Calculated properties

compound  space group  system  theory  remark  result  experiment
Pt  Fm-3m  at 16 GPa  r²SCAN  -  calculated band gap 0.00 eV  Pt (Fm-3m) at ambient pressure: band gap = 0 eV (a metal, no gap)
tetragonal AsHLi4  I41/a, No. 88  -  WC  without LO-TO splitting  highest zone-center phonon 956 cm-1  -
monoclinic AlIMgSe2  P2/m, No. 10  +3.6% shear strain between [001] and [010]  PBE0@PBE  doubtful: the k-points may have missed a band edge, or a crossing of bands  calculated band gap 2.63 eV  -
Mo3SnTe8  Pmm2  +4.5% shear strain between [100] and [001]  rev-vdW-DF2  -  density of states within about 0.4 eV of the Fermi level 0.394 states/eV per atom; energy relative to the unstrained cell 5.420 meV/atom; shear stress 1.503 GPa  -